Computed values

r2SCAN+D3(BJ) run on H2Se in P42nm finished: cell volume per atom = 16.6 Å³/atom
RPBE run on ZB GaAs finished: cell volume per atom = 24.5 Å³/atom; vs observed: volume = 22.59 Å³/atom (diffraction)
r2SCAN+rVV10 run on B2 CoFe in Pm-3m, at 1.5 GPa finished: cell volume per atom = 11.2 Å³/atom; vs observed: CoFe (Pm-3m) at ambient pressure: volume = 11.66 Å³/atom (diffraction)
PET-MAD-S 1.6 (machine-learned potential) run on rhombohedral Sb, +1% (0001) biaxial strain finished: cell volume per atom = 31.9 Å³/atom; vs observed: unstrained Sb (R-3m): volume = 29.99 Å³/atom (78 K, diffraction)
DFT (r2SCAN) run on Zr2Cr2WRe intermetallic in C2/m finished: cell volume per atom = 16.5 Å³/atom
PET-OMAD-S+D3(BJ) (machine-learned potential) run on tetradymite-type Sb2SeTe2 in R-3m, +1.6% biaxial strain in the (0001) plane finished: cell volume per atom = 28.2 Å³/atom; vs observed: unstrained Sb2SeTe2 (R-3m): volume = 30.32 Å³/atom (302 K, diffraction)
PET-OMat-S (machine-learned potential) run on Ga3PAs2 in Imm2 finished: cell volume per atom = 22.8 Å³/atom
PET-OMat-S (machine-learned potential) run on TaNbRu5Co intermetallic in Pmm2 finished: cell volume per atom = 14.4 Å³/atom
rev-vdW-DF2 run on tin platinum selenide SnPt2Se6 in P-3m1, +3% (0001) biaxial strain finished: cell volume per atom = 22.6 Å³/atom
DFT-PBE run on lead hafnium tin oxide Pb3HfSn2O9 in P4/mmm finished: cell volume per atom = 14.1 Å³/atom
DFT (LDA) run on tetragonal GeO2, -0.75% [001] uniaxial strain finished: cell volume per atom = 9.1 Å³/atom; vs observed: unstrained GeO2 (P42/mnm): volume = 9.26 Å³/atom (diffraction)
DFT-PBE run on Tl2ZnSiS4 in C2/m finished: cell volume per atom = 23.7 Å³/atom
MACE-MPA-0 (machine-learned potential) run on calcium gold nitride Ca2AuN in Fm-3m, at 2.5 GPa finished: cell volume per atom = 19.3 Å³/atom; vs observed: Ca2AuN (Cmcm) at ambient pressure: volume = 19.89 Å³/atom (diffraction)
PBE+D3(BJ) run on AsSbSeTe2 in R3m finished: cell volume per atom = 27.5 Å³/atom
DFT (r2SCAN) run on potassium yttrium zirconium oxide KYZr2O6 in P4/mmm finished: cell volume per atom = 13.8 Å³/atom
rev-vdW-DF2 run on Sn4GeS2Se8 in P3m1 finished: cell volume per atom = 24.8 Å³/atom
MACE-MPA-0 (machine-learned potential) run on Mo2Ru2CN3 in P3m1 finished: cell volume per atom = 10.0 Å³/atom
PET-MAD-S 1.6 (machine-learned potential) run on tungsten molybdenum nitride WMoN2 in P3m1, -3% (0001) biaxial strain finished: cell volume per atom = 11.5 Å³/atom
DFT-PBE run on bismuth ruthenium lanthanum oxide BiRuLa2O6 in R3, at 2.5 GPa finished: cell volume per atom = 14.6 Å³/atom
MACE-MPA-0 (machine-learned potential) run on SnHfSi2O8 in Imm2 finished: cell volume per atom = 10.3 Å³/atom
DFT-PBEsol run on K2TeBrF6 in Fm-3m finished: cell volume per atom = 23.4 Å³/atom
DFT (r2SCAN) run on rubidium iron bromide RbFeBr4 in P4/mmm finished: cell volume per atom = 35.6 Å³/atom
DFT-PBE run on tungsten iron nickel phosphide W4FeNiP6 in C2/m finished: cell volume per atom = 14.1 Å³/atom
PBE+D3(BJ) run on In2Ga2Se3Te in P3m1, -1.5% (0001) biaxial strain finished: cell volume per atom = 27.5 Å³/atom